DFT results

Task: estimate the revPBE+D3(BJ)-ATM result for the scandium indium nitride ScInN₂ (space group P3m1).
Answer: ε(0) 12.9

Task: estimate the PW91 result for HfZrS3O (space group Imma) (Imm2 order with 36% unlike pairs) (remark: doubtful: it includes the strain energy of another functional's geometry).
Answer: relative energy E_rel (reference: Amm2 ordering) 26.65 meV per atom

Task: estimate the PET-MAD-S 1.6 (machine-learned potential) result for AlBN₂ (space group P3m1) (+1% biaxial strain in the (0001) plane).
Answer: ΔE vs. the undeformed cell 2.920 meV per atom and average in-plane stress (tensile positive) 5.581 GPa

Q: What does GGA-PBEsol give for the strontium zirconium tin oxide Sr₂ZrSnO₆ (space group P4/m) (+2% biaxial strain in the (001) plane)?
A: The m_h* (harmonic average over directions) is 1.178 m0, the ΔE vs. the undeformed cell is 9.234 meV per atom and the average in-plane stress (tensile positive) is 5.498 GPa.

Task: estimate the GGA-PBEsol result for alpha-cristobalite-like CO₂.
Answer: elastic modulus C33 217.1 GPa, elastic modulus C44 195.4 GPa, polycrystalline Poisson's ratio ν (Hill average) 0.121, polycrystalline longitudinal elastic wave velocity v_l 9.962 km s⁻¹, polycrystalline transverse sound velocity 6.543 km s⁻¹ and Debye temperature (elastic) 1089 K
Experimentally, CO2 (Pa-3) has a Poisson's ratio of 0.26 (80 K), a longitudinal speed of sound of 2.9 km/s (80 K, sound velocity measurement by Yamashita and Kato) and a transverse speed of sound of 1.65 km/s (80 K, sound velocity measurement by Yamashita and Kato). Experimentally, CO2 (solid, Pa-3) has a Debye temperature of 140 K (calorimetric, from low-temperature heat capacity).

Task: estimate the GGA-PBEsol result for the tungsten molybdenum nitride WMo₂N₃ (space group P6₃/mmc).
Answer: V/N 9.9 Å³ per atom

Task: estimate the GGA-PBEsol result for Sb5Al3P4As4 (space group P1).
Answer: V/N 24.3 Å³ per atom

Q: What does GGA-PBE give for ferroelectric NbLiO₃ (space group R3c) (+0.8% uniaxial strain along [11-20])?
A: The V/N is 10.9 Å³ per atom.
When unstrained NbLiO3 (R3c) is measured, the volume is 10.61 Å³/atom (293 K, diffraction).

Task: estimate the LDA result for the lithium chromium titanium oxide LiCrTiO₄ (space group Imma) (+0.8% biaxial strain in the (010) plane).
Answer: largest on-site spin moment 2.436 μB

Q: What does HSE06@PBE give for the gallium aluminum phosphide Ga₂AlP₃ (space group Cmc2₁) (+2.4% biaxial strain in the (100) plane, other dimensions held)?
A: The computed bandgap is 2.13 eV.

Task: estimate the r²SCAN result for the tungsten titanium oxide WTi₃O₈ (space group C2/m) (+1% biaxial strain in the (001) plane).
Answer: maximum first-shell bond length around tungsten 1.996 Å and strain along the (001) plane normal -1.301 %

Task: estimate the GGA-PBE result for the strontium aluminum zirconium oxide SrAl₂ZrO₆ (space group P4/mmm).
Answer: computed E_g^dir 2.334 eV

Q: What does GGA-PBEsol give for the Pd-Ni compound PdNi₆ (space group Immm) (+1.6% biaxial strain in the (010) plane, other dimensions held)?
A: The net magnetic moment μ is 0.60 Bohr magnetons per atom.

Task: estimate the PET-MAD-S 1.6 (machine-learned potential) result for MgSnSiO5 (space group Amm2) (+0.8% uniaxial strain along [001]).
Answer: V/N 11.2 Å³ per atom

Q: What does GGA-PBEsol give for LiK₂SbI₆ (space group Fm-3m)?
A: The electron effective mass m* is 0.33 m0.

Task: estimate the WC result for Cd8S5Se3 (space group P3m1).
Answer: m_h* (harmonic average over directions) 0.327 m0